Calculated properties

We ran r2SCAN+D3(BJ) on ZrPtS3Se in Cm, #8 and found that its density is 6.097 g/cm3, its average nearest-neighbor distance ⟨dNN⟩ is 2.454 Å, its a-axis length is 23.60 Å, its lattice parameter b is 3.633 Å, its lattice parameter c is 6.010 Å and its lattice parameter β (conventional cell) is 102.6 °.
We ran r2SCAN on Rb4KNaBi2 in P-6m2 and found that its density is 3.665 g/cm3, its average nearest-neighbor distance ⟨dNN⟩ is 3.677 Å, its a-axis length is 6.072 Å, its lattice parameter c is 11.66 Å and its average Bi-site bond length (11 nearest neighbors) is 3.848 Å.
We ran r2SCAN on Ti6MnCo in Pmmm and found that its density is 5.537 g/cm3 and its average nearest-neighbor distance ⟨dNN⟩ is 2.630 Å.
We ran r2SCAN on rock-salt yttrium monoselenide in Fm-3m, #225 and found that its density is 5.836 g/cm3, its average nearest-neighbor distance ⟨dNN⟩ is 2.880 Å, its a-axis length is 5.760 Å and its average Se-site bond length (6 nearest neighbors) is 2.880 Å. In the lab, it shows a = 5.701 Å (powder X-ray diffraction).
When Mo in Im-3m (+2.4% uniaxial strain along [001]) is calculated with r2SCAN, the density is 10.03 g/cm3, the average nearest-neighbor distance ⟨dNN⟩ is 2.743 Å, the d_min(Mo–first shell) is 2.743 Å, the maximum first-shell bond length around molybdenum is 2.743 Å and the mean strain normal to the load axis is -0.546 %. Experimentally, unstrained Mo (Im-3m) has a density of 10220 kg/m³ (>99% pure).
We ran r2SCAN on La2Y4Li5Cu in I4/mmm and found that its density is 3.902 g/cm3, its average nearest-neighbor distance ⟨dNN⟩ is 3.194 Å, its a-axis length is 5.152 Å, its lattice parameter c is 23.46 Å and its average Cu-site bond length (8 nearest neighbors) is 3.099 Å.
We ran r2SCAN on In4Ta2O11 in P-1 and found that its density is 7.754 g/cm3, its average nearest-neighbor distance ⟨dNN⟩ is 2.019 Å, its a-axis length is 6.160 Å, its lattice parameter b is 7.419 Å, its lattice parameter c is 9.449 Å and its mean distance between the In site and its first-shell neighbors is 2.268 Å.
We ran rev-vdW-DF2 on Bi4Ga4Se8TeS3 in Pm, #6 and found that its density is 6.011 g/cm3, its average nearest-neighbor distance ⟨dNN⟩ is 2.564 Å, its a-axis length is 6.956 Å, its lattice parameter b is 4.045 Å, its lattice parameter c is 19.47 Å and its lattice parameter β (conventional cell) is 96.56 °.
We ran rev-vdW-DF2 on SnZr2Te3Se3 in P3m1, #156 and found that its density is 6.014 g/cm3, its average nearest-neighbor distance ⟨dNN⟩ is 2.786 Å, its a-axis length is 3.889 Å, its lattice parameter c is 19.42 Å and its average Zr-site bond length (6 nearest neighbors) is 2.810 Å.
We ran r2SCAN on CuPdCo2O4 in P2/m, #10 and found that its density is 7.277 g/cm3, its average nearest-neighbor distance ⟨dNN⟩ is 1.897 Å, its a-axis length is 4.903 Å, its lattice parameter b is 2.815 Å, its lattice parameter c is 6.042 Å and its lattice parameter β (conventional cell) is 105.7 °.
When Sn3SSeTe in C2, #5 (C2 atomic arrangement with 71% mixed pairs) is calculated with r2SCAN, the density is 5.686 g/cm3, the average nearest-neighbor distance ⟨dNN⟩ is 2.812 Å, the a-axis length is 7.396 Å, the lattice parameter b is 13.44 Å, the lattice parameter c is 7.475 Å and the lattice parameter β (conventional cell) is 110.8 °.
When PdNiInSb in P4mm is calculated with r2SCAN, the density is 9.223 g/cm3, the average nearest-neighbor distance ⟨dNN⟩ is 2.598 Å, the a-axis length is 3.679 Å, the lattice parameter c is 5.342 Å and the average Sb-site bond length (6 nearest neighbors) is 2.720 Å.
When Al2Ga3As5 in Imm2 is calculated with HSE06, the density is 4.629 g/cm3, the average nearest-neighbor distance ⟨dNN⟩ is 2.457 Å, the a-axis length is 4.015 Å, the lattice parameter b is 20.07 Å, the lattice parameter c is 5.677 Å and the average Al-site bond length (4 nearest neighbors) is 2.457 Å.
When ErPdAs in F-43m, #216 is calculated with PBEsol, the density is 9.312 g/cm3, the average nearest-neighbor distance ⟨dNN⟩ is 2.723 Å, the a-axis length is 6.288 Å and the average As-site bond length (4 nearest neighbors) is 2.723 Å.
When CH4N2O in Pnma, #62 is calculated with HSE06+D3, the density is 1.528 g/cm3, the average nearest-neighbor distance ⟨dNN⟩ is 1.074 Å, the a-axis length is 7.606 Å, the lattice parameter b is 7.105 Å, the lattice parameter c is 4.832 Å and the mean distance between the O site and its first-shell neighbors is 1.259 Å.
We ran HSE06 on KInMo2O8 in P-3m1 and found that its density is 3.600 g/cm3, its average nearest-neighbor distance ⟨dNN⟩ is 1.876 Å, its a-axis length is 5.845 Å, its lattice parameter c is 7.386 Å and its average K-site bond length (20 nearest neighbors) is 3.414 Å.
We ran r2SCAN on KSnBi in P63mc, #186 and found that its density is 5.233 g/cm3, its average nearest-neighbor distance ⟨dNN⟩ is 3.210 Å, its a-axis length is 4.537 Å, its lattice parameter c is 13.06 Å and its average Bi-site bond length (3 nearest neighbors) is 3.000 Å.
We ran HSE06 on KCN5O2 in Cc, #9 and found that its density is 1.924 g/cm3, its average nearest-neighbor distance ⟨dNN⟩ is 1.455 Å, its a-axis length is 11.57 Å, its lattice parameter b is 5.211 Å, its lattice parameter c is 8.794 Å and its lattice parameter β (conventional cell) is 94.86 °.
We ran r2SCAN on YTiGe in I4/mmm and found that its density is 5.472 g/cm3, its average nearest-neighbor distance ⟨dNN⟩ is 2.841 Å, its a-axis length is 4.060 Å, its lattice parameter c is 15.42 Å and its average Ti-site bond length (8 nearest neighbors) is 2.821 Å. Measurements on YTiGe (I4/mmm) find a = 4.049, c = 15.258 Å (diffraction).
When HfV2C2 in Immm, #71 is calculated with r2SCAN, the density is 8.408 g/cm3, the average nearest-neighbor distance ⟨dNN⟩ is 2.062 Å, the a-axis length is 3.092 Å, the lattice parameter b is 3.996 Å, the lattice parameter c is 9.733 Å and the average Hf-site bond length (4 nearest neighbors) is 2.257 Å.
When GeSc2S4 in Fmmm, #69 is calculated with r2SCAN, the density is 3.429 g/cm3 and the average nearest-neighbor distance ⟨dNN⟩ is 2.570 Å.
When PdCoAuIn in Pmmm, #47 is calculated with PBEsol, the density is 12.88 g/cm3, the average nearest-neighbor distance ⟨dNN⟩ is 2.747 Å, the a-axis length is 3.735 Å, the lattice parameter b is 4.031 Å, the lattice parameter c is 4.088 Å and the average Co-site bond length (12 nearest neighbors) is 2.795 Å.
When CsIn2P in I41/amd, #141 is calculated with r2SCAN, the density is 3.481 g/cm3, the average nearest-neighbor distance ⟨dNN⟩ is 2.936 Å, the a-axis length is 9.851 Å, the lattice parameter c is 7.738 Å and the average In-site bond length (2 nearest neighbors) is 2.646 Å.
We ran PBEsol on Ba3NbO5 in Immm, #71 and found that its density is 6.313 g/cm3, its average nearest-neighbor distance ⟨dNN⟩ is 2.267 Å, its a-axis length is 4.026 Å, its lattice parameter b is 6.084 Å, its lattice parameter c is 12.56 Å and its average Nb-site bond length (6 nearest neighbors) is 2.020 Å.